Computed values

According to GGA-PBEsol, the neutral Va_Co defect (site 3 of 5) in NbCo3 [P3m1, #156] (supercell size: 36 atoms) (remark: not the ground state) has an avg. 1NN radial relaxation around the defect (+ outward, − inward) of -0.042 Å and a largest host-atom relaxation distance of 0.144 Å.

According to HISS, the (100) surface of Sr2Ni3 [Immm] (6.3 Å film) has an electron work function of 2.61 eV.

According to vdW-DF2, the neutral Zn_i defect in Ba2CaCu2ZnO6 [P4/mmm, #123] (supercell size: 48 atoms) has a DOS near E_F (about ±0.4 eV) of 0.124 states/eV per atom.

According to r²SCAN, the (110) Hf2Au3Cu surface [P4mm, #99] (4.9 Å thick film) has an average nearest-neighbour interatomic distance of 2.766 Å, a slab thickness between the outermost nuclei of 2.660 Å and a shortest interatomic distance of 2.698 Å.

At the r²SCAN level, the neutral Va_S defect in La3SO3 [R-3, #148] (28-atom supercell, referenced to the pure elements) shows an E_form of 5.35 eV.

According to MACE-MPA-0 (machine-learned potential), Ag2Cu5 [R-3m, #166] has an enthalpy of formation of 0.09 eV atom⁻¹.

According to PBEsol+DMFT, Cr8B3C [C2] has a largest persistent d-electron local moment in the paramagnet of 0.204 μB, an instantaneous d-shell moment (maximum over sites) of 1.912 μB and a quasiparticle mass renormalisation of 1.242.

At the r²SCAN level, the neutral Va_P defect in ordered Cs0.5K0.5CdP [P-3m1, #164] (supercell size: 24 atoms) (remark: doubtful: the moment doesn't fit the electron count, so bands are partly filled on this k-mesh) shows a total spin magnetic moment of the cell of 0.555 μB and a largest local magnetic moment (spin contribution) of 0.036 μB.

At the GGA-PBEsol level, Ti6NbBi [Amm2, #38] shows an enthalpy of formation of -0.06 eV atom⁻¹.

According to GGA-PBEsol, the (11-20) ordered Ta2Ga0.5Al0.5C surface [P-6m2, #187] (4.6 Å thick film) has a DOS near E_F (about ±0.2 eV) of 0.396 states/eV per atom.

According to GGA-PBEsol, the neutral Va_Y defect (8-fold site) in Y3PtZn2 [P-3m1, #164] (supercell size: 36 atoms) has a DOS near E_F (about ±0.4 eV) of 0.653 states/eV per atom.

According to r²SCAN, the (100) Ge5Si surface [P21, #4] (11.8-Å-thick slab passivated with hydrogen) has an electron affinity (EA) of 3.76 eV.

At the HSE level, La6Sb3As2Te [C2/m, #12] shows a DOS near E_F (about ±0.4 eV) of 0.205 states/eV per atom.

At the GGA-PBEsol level, the (11-20) B8 AlP surface (8.9 Å thick film) shows a surface energy per unit area of 1.13 J/m^2.

At the WC level, the (100) surface of Cs2RhF4Cl2 [I4/mmm] (3.5 Å film) shows a total magnetic moment per atom of 0.11 μB/atom.

According to HSE06@PBE, the (110) anatase HfO2 surface (5.6 Å thick film) has a calculated minimum vertical band gap of 5.506 eV. When bulk HfO2 (monoclinic, P21/c) is measured, the smallest direct gap is 5.61 eV (powder, 300 K, diffuse reflectance).

At the LDA level, ZrMn6Ge6 [P6/mmm] shows a DOS near E_F (about ±0.4 eV) of 0.768 states/eV per atom, an electron spin polarization in an energy window around E_F of 15.78 % and a largest local magnetic moment (spin contribution) of 1.748 μB. As measured, ZrMn6Ge6 (P6/mmm) has an ordered moment of 2.15 μB (for Mn, 2 K, neutron powder diffraction).

According to GGA-PBEsol, the Al_Zn defect in La2ZnN2 [I4/mmm, #139] (substituted fraction x = 1/5) has a DOS near E_F (about ±0.4 eV) of 0.294 states/eV per atom.

According to HSE, the Se_Hg defect in zinc-blende HgTe (substituted fraction x = 1/16) has a calculated largest gap near E_F of 0.680 eV and a calculated HOMO-LUMO energy gap ΔE_HL of 0.680 eV. As measured, undoped HgTe (zincblende, F-43m) has a band gap of 0.0 eV (298 K, zero-gap, direct).

According to HSE, a neutral Ta vacancy in Ti3TaC [C2/m] (30-atom cell, from the pure elements) (remark: doubtful: it includes the strain energy of another functional's geometry) has an E_form of 2.86 eV.

At the HSE level, CaMgTi4O8 [Amm2, #38] (remark: doubtful) shows a calculated bandgap of 0.81 eV.

At the r²SCAN level, the Cd_Ga defect in Sr2RuGa6 [P-3, #147] (substituted fraction x = 1/18) shows a DOS near E_F (about ±0.4 eV) of 0.426 states/eV per atom.

According to r²SCAN+rVV10, the (111) L12 TiAl3 surface (4.6 Å thick film) has an electron work function of 4.44 eV.

According to HSE, the (11-20) V3Cr4 surface [R3m, #160] (4.0 Å thick film) has a calculated bandgap of 0.00 eV.

According to HSE, FeCo4Pd3Pt3Cu [Pm, #6] (remark: doubtful: the cell isn't fully relaxed) has an enthalpy of formation of -0.44 eV atom⁻¹.

According to PBEsol+DMFT, Fe substituting for V in VPd3 [Pm-3m] (1 in 8) has a largest persistent d-electron local moment in the paramagnet of 2.873 μB and an instantaneous d-shell moment (maximum over sites) of 2.958 μB.

At the LDA level, AgVF6 [R-3] shows a calculated largest gap near E_F of 1.237 eV and a calculated HOMO-LUMO energy gap ΔE_HL of 1.237 eV.

At the PET-MAD-S 1.6 (machine-learned potential) level, the (100) Ca2Pd6Sb surface [C2/m, #12] (14.2 Å thick film) shows a surface energy per unit area of 1.19 J/m^2.

At the vdW-DF2 level, a (100) surface slab of SrPd2InSn (~9 Å thick, indexed on the ordered crystal's axes, outermost Sn replaced by Ge) shows a DOS near E_F (about ±0.2 eV) of 0.634 states/eV per atom.

According to rev-vdW-DF2, a sheet of PtS2 [R-3m] (3 layers) has an energy of cleavage of 0.36 J/m^2.

At the vdW-DF2 level, the Se_In defect (site 1 of 2) in InSb-IV [Cmcm, #63] (substituted fraction x = 1/12) shows a DOS near E_F (about ±0.4 eV) of 0.416 states/eV per atom.

At the HSE level, the (110) SnAu surface [Pm-3m, #221] (12.3 Å thick film) shows a DOS near E_F (about ±0.2 eV) of 0.287 states/eV per atom.